| compound | symmetry | system | method | remark | result | experimental value |
|---|---|---|---|---|---|---|
| rhombohedral AlSc15Mg8O32 | R-3m | compare: mixture | PBEsol | - | band gap in PBEsol 3.94 eV | - |
| rhombohedral Rh3Sr2Ge | R-3m | - | r2SCAN | - | bulk modulus 109 GPa | - |
| rhombohedral Sc2AsS | R-3m | - | PBEsol | - | net moment 0.00 μB/atom | - |
| orthorhombic Zn3HgSe4 | Pmn21 | P-on-Se substitution (PSe) | r2SCAN+rVV10, against HSE06's band edges | - | defect's donor level, below the conduction-band bottom 1.43 eV; defect's acceptor level, above the valence-band top 0.26 eV; defect's deepest level, from the nearer band edge 0.26 eV | - |
| Hf2TiN3 | I4/mmm | interstitial H | PBEsol | - | binding energy of one added H atom -1.61 eV; volume that one added H atom takes up 2.9 Å³; change of the cell's net moment with one H atom added 0.00 μB | - |
| triclinic TaSbO4 | P-1 | (001) surface plane | r2SCAN | perhaps lowered by a distortion | surface energy 0.62 J/m2 | - |
| tetragonal Pt2Rh5 | I4/mmm | - | r2SCAN | - | elongation of the equilibrium shape 1; flatness of the equilibrium shape 1.21; mean surface energy of the equilibrium shape 2.14 J/m²; formation energy of a 5 nm particle 0.232 eV per atom; sphericity of the equilibrium shape 0.94 | - |
| delta-Ni2Si | - | Ni self-interstitial (Ni_i) | r2SCAN | - | binding energy of one added Ni atom -2.64 eV; volume that one added Ni atom takes up 17.8 Å³; change of the cell's net moment with one Ni atom added 0.00 μB | - |
| α-PbO2-type SnO2 | - | - | r2SCAN | - | shear modulus 91 GPa; Young's modulus 238 GPa | SnO2 (P42/mnm): shear modulus 101 GPa (single crystal, Voigt-Reuss-Hill average of ultrasonic elastic constants), Young's modulus 263 GPa (298 K) |
| rhombohedral In3YSe6 | R3 | - | r2SCAN | - | density 5.65 g/cm³; energy above competing phases 68 meV/atom; cohesive energy 3.65 eV/atom | - |
| rhombohedral Al2CdO4 | R3m | without spin polarization | r2SCAN | - | density 5.04 g/cm³; cohesive energy 5.45 eV/atom | - |
| tetragonal Ge3Si | P-4m2 | Mn-on-Si substitution (MnSi) | the study of a defect (r2SCAN, against HSE06's band edges) | - | defect's formation energy in mid-gap, under the growth that favours it 1.80 eV; defect's formation energy in mid-gap on its cheapest site, under the growth that favours it 1.80 eV | - |
| rhombohedral BiSb3Te6 | R3m | neutral Te monovacancy (VTe), Te-rich growth conditions | r2SCAN+rVV10 | - | defect formation energy 1.60 eV | - |
| tetragonal NiU2Sb4 | P-4m2 | - | r2SCAN+rVV10 | - | calculated band gap 0.00 eV | - |
| monoclinic In2Cu2SeS3 | C2 | - | r2SCAN | - | volume 22.0 Å³/atom | - |
| hexagonal Al3Hf3C5 | P63/mmc | - | r2SCAN+rVV10 | - | net moment 0.00 μB/atom | - |
| monoclinic Ru3Mg2O8 | C2/m | neutral O monovacancy (VO), O-rich growth conditions | r2SCAN | - | defect formation energy 2.97 eV | - |
| triclinic Al15Mg24AsN32 | P1 | - | r2SCANh | - | calculated band gap with spin-orbit coupling 3.09 eV; density 3.20 g/cm³; energy above competing phases 138 meV/atom | - |
| triclinic MoSn8Al15O32 | P1 | - | r2SCAN | - | volume 14.3 Å³/atom | - |
| monoclinic Cu2SiSe3 | Cc | (13-3) surface plane | r2SCAN | may be polar | surface energy 0.36 J/m2 | - |
| hexagonal TiTe | P63/mmc | - | r2SCAN | - | energy of formation -0.76 eV/atom | - |
| rhombohedral Y4Sb3Se | R-3m | - | r2SCAN | - | net moment 0.00 μB/atom | - |
| orthorhombic Cd11FeAs24 | C222 | - | r2SCAN+rVV10 | - | largest atomic moment 3.37 μB; magnetisation 0.00 T; lead of parallel spins over the best other order -19 meV per magnetic atom | - |
| MnNi3Ga | C2/c | (010) surface | r2SCAN | - | surface energy 2.03 J/m2 | - |
| tetragonal GaZn8Si7Sb16 | I-4 | - | HSEsol | - | volume 26.9 Å³/atom | - |
| monoclinic Ga4HgAs4S | Cm | - | HSE06 | - | calculated least direct gap 1.19 eV; calculated band gap with spin-orbit coupling 1.11 eV | - |
| orthorhombic Ti2SrO5 | Cmcm | - | the study of doping limits (r2SCAN, against HSE06's band edges) | - | n-type doping limit below the conduction-band bottom -0.07 eV | - |
| orthorhombic Fr3As2Cl9 | Pnma | - | r2SCAN+rVV10 | - | density 4.46 g/cm³; energy above competing phases -54 meV/atom | - |
| monoclinic Nb3Ta2C4 | C2/m | - | r2SCAN | - | elongation of the equilibrium shape 1.05; flatness of the equilibrium shape 1.043; share of the equilibrium shape on its main form of face 66 %; mean surface energy of the equilibrium shape 2.00 J/m²; formation energy of a 5 nm particle -0.450 eV per atom; sphericity of the equilibrium shape 0.83 | - |
| tetragonal Ni2MgF6 | P42/mnm | - | r2SCAN | - | net moment 0.00 μB/atom | - |
| monoclinic Ta2ZrC3 | C2/m | neutral C monovacancy (VC), C-rich growth conditions | r2SCAN | - | defect formation energy 0.84 eV | - |
| Ga3Fe2Y3O12 garnet | - | - | HSE06 | - | calculated least direct gap 4.06 eV; calculated band gap with spin-orbit coupling 4.06 eV | - |